{"formula": "K2HgSnI6", "sg": "P4/mmm", "xc": "DFT (PBE)", "formation energy [eV/atom]": -0.88}
{"formula": "Ti3TlN", "sg": "Pm-3m", "xc": "DFT (PBE)", "shear modulus (Hill average) [GPa]": 36.87, "Young's modulus (Hill average) [GPa]": 102.3, "elastic constant C11 [GPa]": 185.2, "elastic constant C12 [GPa]": 135.9, "elastic constant C44 [GPa]": 48.29, "Poisson's ratio (Hill average)": 0.388}
{"formula": "Cr3AlB4", "sg": "Pmmm", "case": "+3% uniaxial strain along [010]", "xc": "SevenNet-l3i5 (machine-learned potential)", "energy relative to the unstrained cell [meV/atom]": 7.323, "uniaxial stress, positive in tension [GPa]": 8.996}
{"formula": "trigonal In3GaN4 (indium gallium nitride)", "sg": "P3m1, No. 156", "case": "-0.8% uniaxial strain along [0001]", "xc": "DFT (PBE)", "mean transverse strain [%]": 0.213}
{"formula": "fluorite-type nickel disilicide", "case": "+0.75% biaxial strain in the (001) plane", "xc": "r2SCAN meta-GGA", "volume [Å³/atom]": 13.1, "experiment": "unstrained NiSi2 (Fm-3m): volume = 13.17 Å³/atom (diffraction)"}
{"formula": "stannite Cu2HgGeS4", "xc": "r2SCAN meta-GGA", "lowest optical phonon at the zone centre (negative if imaginary) [cm⁻¹]": 44.46}
{"formula": "rhombohedral La2LuAlO6 (lanthanum lutetium aluminum oxide)", "sg": "R-3, No. 148", "case": "-2.25% biaxial strain in the (0001) plane, other dimensions held", "xc": "DFT (PBE)", "calculated band gap [eV]": 4.52}
{"formula": "orthorhombic tridymite (SiO2)", "sg": "C2221", "xc": "BKS (force field)", "volume [Å³/atom]": 14.8, "experiment": "volume = 15.08 Å³/atom (diffraction)"}